DFT results

MACE-MPA-0 (machine-learned potential) predicts that lanthanum scandium oxide (LaScO3) [P21/m] has a V/N of 16.3 Å^3/atom. In experiments on LaScO3 (Pnma), the volume is 13.31 Å³/atom (diffraction).
SevenNet-l3i5 (machine-learned potential) gives Y2LuScO6 [R3] a V/N of 14.9 Å^3/atom.
PET-OMat-S (machine-learned potential) predicts that Ti2TaVSi4 [Pmmm] has a V/N of 14.6 Å^3/atom.
PET-MAD-S 1.6+D3(BJ) (machine-learned potential) gives AlIn2AsSb2 [P3m1] a V/N of 30.3 Å^3/atom.
PET-OMat-S (machine-learned potential) predicts that scandium aluminum indium nitride (ScAl2In3N6) [P2/m] has a V/N of 11.4 Å^3/atom.
PET-OMat-S (machine-learned potential) gives ordered ZnS0.6Se0.4 [R3m] a V/N of 21.5 Å^3/atom.
GGA-PBEsol gives HgCdSeTe [R3m] a V/N of 31.5 Å^3/atom.
LDA gives Ni4Ti4Si3Ge [Pm] a V/N of 12.6 Å^3/atom.
GGA-PBEsol predicts that SnPt3S3Se3Te2 [Pm] has a V/N of 22.7 Å^3/atom.
GGA-PBE gives CaAg3 intermetallic [Pm-3m] a V/N of 21.3 Å^3/atom.
GGA-PBEsol predicts that AuGa2 [Fm-3m] has a V/N of 18.8 Å^3/atom. Experiment gives it a volume of 18.57 Å³/atom (diffraction).
PBEsol+D3(BJ) gives Te [C2] a V/N of 30.2 Å^3/atom. Experimentally, Te (P3121) has a volume of 33.99 Å³/atom (diffraction).
PW91 gives ZnKCsS2O6 [R3m] a V/N of 16.4 Å^3/atom.
GGA-PBEsol gives MnAuIn4 intermetallic [I422] a V/N of 21.1 Å^3/atom.
SevenNet-0 (machine-learned potential) gives MgSiO3 [Ibam] a V/N of 14.4 Å^3/atom. As measured, MgSiO3 (Pbca) has a volume of 10.39 Å³/atom (diffraction).
GGA-PBE predicts that w-BN has a V/N of 6.0 Å^3/atom. In experiments on BN (F-43m), the volume is 5.91 Å³/atom (diffraction).